Calculated properties

## VGe in P2_13, cubic, (001) slab, 9.6 Å film
WC results
remark: doubtful: it includes the strain energy of another functional's geometry
surface formation energy: 1.84 J/m²

## AgGa4Al3 in P-1, triclinic, neutral Al-site vacancy (12-fold site), 32-atom cell, from the pure elements
HSE06 results
remark: doubtful: it includes the strain energy of another functional's geometry
E_f: 0.11 eV

## Hf3STe5 in P3m1, trigonal, Se substituting for Te (site 5 of 5), 1 in 20
r2SCAN+D3(BJ) results
lattice parameter a: 3.898 angstrom
lattice constant c: 19.90 angstrom
average distance from the dopant site to its 3 nearest neighbors: 2.700 angstrom
volumetric strain based on volume per atom: -0.676 %

## Au7Zn in Fm-3m, cubic
SCAN+rVV10 results
electronic density of states near the Fermi level (within about 0.4 eV): 0.304 states/eV per atom

## AuGaSe2 in Pna2_1, orthorhombic, (010) slab, 8.5 Å film
HSE06 results
electron affinity (EA): 3.57 eV

## CoAu3Al6 in P3m1, trigonal, neutral Co-on-Au antisite (next to 7 Al), 40-atom cell
OFR2 results
electronic density of states near the Fermi level (within about 0.4 eV): 0.233 states/eV per atom

## In3Se2 in R-3m, (10-11) surface, 10.5 Å film
HSE12 results
WF: 4.35 eV

## ScBiSb2S3Te3 in Pm, monoclinic
r2SCAN+D3(BJ) results
heat of formation: -0.63 eV/atom

## LaVN2 in P3121, (10-10) surface, 16.0 Å film
PBEsol results
total magnetic moment per atom: 0.14 Bohr magnetons per atom

## CaScPt2Al in I-4m2, tetragonal, neutral H in an interstitial position, 25-atom cell
HSE12 results
electronic density of states near the Fermi level (within about 0.4 eV): 0.366 states/eV per atom

## ilmenite-type MgGeO3 in R-3, rhombohedral, Mn substituting for Mg, 1 in 8
rSCAN results
calculated maximum bandgap in the neighbourhood of the Fermi energy: 2.301 eV
calculated ε(lowest unoccupied) − ε(highest occupied): 2.301 eV
observed: undoped MgGeO3 (Pbca): optical gap 5.68 eV (polycrystal, 295 K, diffuse reflectance)

## YSc2Pd4Zn in R-3m, rhombohedral
PET-OMAD-S (machine-learned potential) results
bulk modulus B0: 96 GPa

## MgInAl in P4/nmm, tetragonal, (100) slab, 10.8 Å film
PBEsol+SOC results
WF: 3.92 eV

## Si7Ge2Sn5 in P1, triclinic, neutral Sn-site vacancy (site 1 of 5), 42-atom cell, from the pure elements
HSE06 results
remark: doubtful: it includes the strain energy of another functional's geometry
E_f: 2.38 eV

## Co3NiCu2 in P-6m2, hexagonal
PBEsol+DMFT results
largest long-lived d-shell local moment in the paramagnetic state: 0.852 μB
maximum short-time (τ = 0) d-shell moment: 1.635 μB
QP mass enhancement: 2.221

## TaW2Mo8 in C2/m
HSE12s results
electronic density of states near the Fermi level (within about 0.4 eV): 0.399 states/eV per atom

## Hf4ZrSe10 in C2/m, sheet, 1 layer
HSE06+D3 results
electron affinity (EA): 4.85 eV

## Mn2HfZr2S8 in C2/m, monoclinic
r2SCAN results
V/N: 21.6 Å³ per atom

## Y4AlS3 in Cmmm, orthorhombic, In substituting for Al, 1 in 4
r2SCAN results
substitutional energy: -0.16 eV

## Cd2SnS2Se in P3m1, trigonal, (11-20) slab, 5.9 Å film
r2SCAN+D3(BJ) results
calculated E_gap: 0.00 eV

## RbCl2 in I4/mmm, (100) surface, 6.7 Å film
LDA results
electron affinity (EA): 3.61 eV

## RhNi3 in I4/mmm, (100) surface, 7.1 Å film
PBEsol results
WF: 5.07 eV

## Y5Zn2Bi in I4/mcm, tetragonal
optPBE-vdW results
electronic density of states near the Fermi level (within about 0.4 eV): 0.991 states/eV per atom

## Cu2ZrF8 in I422, tetragonal
SevenNet-l3i5 (machine-learned potential) results
remark: without LO-TO splitting
ω_max(Γ): 558 cm⁻¹

## triclinic IrTe2
r2SCAN results
electronic density of states near the Fermi level (within about 0.4 eV): 0.390 states/eV per atom

## CaNi2Ga2 in P4/nmm, tetragonal, (100) slab, 8.2 Å film
rev-vdW-DF2 results
WF: 4.05 eV

## La2BiTe in R-3m, rhombohedral, Br substituting for Te, 1 in 7
r2SCAN results
lattice parameter a: 4.647 angstrom
lattice constant c: 22.70 angstrom
average distance from the dopant site to its 6 nearest neighbors: 3.335 angstrom
volumetric strain based on volume per atom: -0.713 %

## Hf4TaC3N2 in Cm, monoclinic, neutral N-on-C antisite (next to 5 Hf and 1 Ta), 30-atom cell
r2SCAN results
electronic density of states near the Fermi level (within about 0.4 eV): 0.247 states/eV per atom

## Mg2LaPd2 in I4/mmm, tetragonal
PBEsol results
lowest q = 0 optical phonon frequency ν_opt (minus sign if imaginary): 76.78 cm⁻¹

## hexagonal YGaO3 in P6_3cm, hexagonal, Cd substituting for Ga, 1 in 6
HSE06 results
calculated maximum bandgap in the neighbourhood of the Fermi energy: 3.495 eV
calculated ε(lowest unoccupied) − ε(highest occupied): 1.102 eV
total magnetic moment per cell: 1 μB
largest local magnetic moment (spin contribution): 0.204 μB

## LaScPd6 in P4/mmm, tetragonal, neutral Sc-on-Pd antisite (next to 8 Pd and 4 Sc), 32-atom cell, from the pure elements
optB86b-vdW results
remark: doubtful: it includes the strain energy of another functional's geometry
E_f: -0.88 eV

## Si2CGe in Cmm2, As substituting for Ge (site 2 of 2), 25% As
r2SCAN results
lattice parameter a: 7.014 angstrom
cell parameter along the b axis: 14.06 angstrom
lattice constant c: 4.854 angstrom
average distance from the dopant site to its 4 nearest neighbors: 2.353 angstrom
volumetric strain based on volume per atom: -0.599 %